{"formula": "triclinic As2HgO7Sr", "sg": "P-1", "xc": "HSE06", "calculated bandgap energy [eV]": 3.20}
{"formula": "half-Heusler NiSnZr", "xc": "r2SCANh", "calculated bandgap energy [eV]": 0.89, "measured": "band gap 0.46 eV (activation of high-temperature resistivity)"}
{"formula": "monoclinic CoFe2Li3O6", "sg": "C2/m", "xc": "HSE06", "calculated bandgap energy [eV]": 3.18}
{"formula": "tetragonal BeMgSe2", "sg": "I-42d", "xc": "DD-RSH-CAM with spin-orbit coupling", "calculated bandgap energy [eV]": 4.15}
{"formula": "tetragonal AgAs2In3S2", "sg": "P-4m2", "xc": "HSE06", "calculated bandgap energy [eV]": 0.68}
{"formula": "triclinic Cu3P12ReSi8", "sg": "P1", "xc": "r2SCAN", "calculated bandgap energy [eV]": 0.00}
{"formula": "LiCaAsO4", "sg": "Cmcm", "xc": "HSE06", "calculated bandgap energy [eV]": 5.60}
{"formula": "triclinic BaO3Si", "sg": "P-1", "xc": "r2SCAN", "calculated bandgap energy [eV]": 4.92}
{"formula": "tetragonal Mg2PdSc2", "sg": "I4/mmm", "xc": "r2SCAN", "calculated bandgap energy [eV]": 0.00}
{"formula": "Cu2CdSiSeS3", "sg": "Cm", "xc": "DD-r2SCANH with spin-orbit coupling", "calculated bandgap energy [eV]": 2.22}
{"formula": "pyrochlore O7Pb2Ta2", "xc": "HSE06", "calculated bandgap energy [eV]": 2.58}
{"formula": "tetragonal CsGe4Li12Na3O16", "sg": "I4/m", "xc": "r2SCAN", "calculated bandgap energy [eV]": 4.72}
{"formula": "orthorhombic Ag2BaTe2", "sg": "Pnma", "xc": "r2SCAN", "calculated bandgap energy [eV]": 1.11}
{"formula": "rhombohedral Ca2FN", "sg": "R-3m", "xc": "HSE06", "calculated bandgap energy [eV]": 3.11}
{"formula": "SrZnSe2", "sg": "P-4m2", "xc": "HSE06", "calculated bandgap energy [eV]": 2.08}
{"formula": "15R-ZnS", "sg": "R3m", "xc": "r2SCAN+rVV10", "calculated bandgap energy [eV]": 2.76, "measured": "ZnS (sphalerite, F-43m): band gap 3.8 eV (p-type)"}